With r2SCAN+rVV10, we obtain for TlPrTe2 in R-3m a volume per atom of 36.4 Å³/atom.

With r2SCAN+rVV10, we obtain for Tl4Zn3F10 in I4/mmm a volume per atom of 14.8 Å³/atom.

Calculations on Y4ThN5 in I4/m with r2SCAN+rVV10 yield a volume per atom of 15.1 Å³/atom.

With r²SCAN, we obtain for YCu4Si3 in P4/mmm a volume per atom of 14.9 Å³/atom.

With r²SCAN, we obtain for GdRhIn5 in P4/mmm a volume per atom of 23.0 Å³/atom.

Calculations on HfVP in Pnma with r²SCAN yield a volume per atom of 14.8 Å³/atom.

Calculations on Ba2Cu2HfSe5 in C2/m with r²SCAN yield a volume per atom of 25.1 Å³/atom.

With r2SCAN+U, we obtain for ZnCo3Fe8O16 in P-4m2 a volume per atom of 10.8 Å³/atom.

Calculations on Ni2MnGa in I4/mmm with r²SCAN yield a volume per atom of 12.1 Å³/atom.

With r²SCAN, we obtain for RbNb6S8 in P-3 a volume per atom of 18.6 Å³/atom.

Calculations on Sc2SiSe4 in Fd-3m with r2SCAN+rVV10 yield a volume per atom of 24.4 Å³/atom.

Calculations on LaMg6Zn4 in P-6m2 with r²SCAN yield a volume per atom of 20.4 Å³/atom.

With r²SCAN, we obtain for Mg2HgCdSe4 in I-42m a volume per atom of 27.7 Å³/atom.

With r²SCAN, we obtain for Bi2WO6 in Aea2 a volume per atom of 13.9 Å³/atom. Measurements on Bi2WO6 (Pca21) find a volume of 13.55 Å³/atom (diffraction).

Calculations on olivine-type CaMgGeO4 with r²SCAN yield a volume per atom of 12.8 Å³/atom.

Calculations on Ta4Ni3 in P6/mmm with r²SCAN yield a volume per atom of 14.6 Å³/atom.

With r²SCAN, we obtain for Zr4Co in I4/mmm a volume per atom of 20.5 Å³/atom.

Calculations on Ca4Sn4O11 in P1 with r²SCAN yield a volume per atom of 13.2 Å³/atom.

With HSE06+D3, we obtain for LiCaAs in Pnma a volume per atom of 18.9 Å³/atom.

With r²SCAN, we obtain for Y2Fe2B2C in C2/m a volume per atom of 13.3 Å³/atom.

With HSE06, we obtain for ordoñezite (ZnSb2O6) a volume per atom of 11.3 Å³/atom. Measurements on it find a volume of 11.19 Å³/atom (diffraction).

With r²SCAN, we obtain for Ca2CuGe2 in C2/m a volume per atom of 21.2 Å³/atom.

With r2SCAN+rVV10, we obtain for Na2UTe2O10 in C2/m a volume per atom of 13.6 Å³/atom.

With r²SCAN, we obtain for ScMo in Fd-3m a volume per atom of 18.1 Å³/atom.

With r²SCAN, we obtain for Ni47Ge16As in I4/mmm a volume per atom of 11.1 Å³/atom.

Calculations on In4S3 in Pnnm with r2SCAN+rVV10 yield a volume per atom of 25.3 Å³/atom.

With r2SCAN+rVV10, we obtain for CaGe3Se4 in Pm a volume per atom of 24.1 Å³/atom.

Calculations on FeCd15Sn16As24P8 in P1 with r2SCAN+rVV10 yield a volume per atom of 27.0 Å³/atom.

With HSE06, we obtain for Pb15ZnTe16 in Im-3m a volume per atom of 34.0 Å³/atom.

Calculations on Mo2TeSe3 in P3m1 with r2SCAN+D4 yield a volume per atom of 21.9 Å³/atom.

Calculations on CaCuSi2 in P21/m with r²SCAN yield a volume per atom of 17.6 Å³/atom.

Calculations on Mg5AgGa2 in Pbam with r²SCAN yield a volume per atom of 19.3 Å³/atom.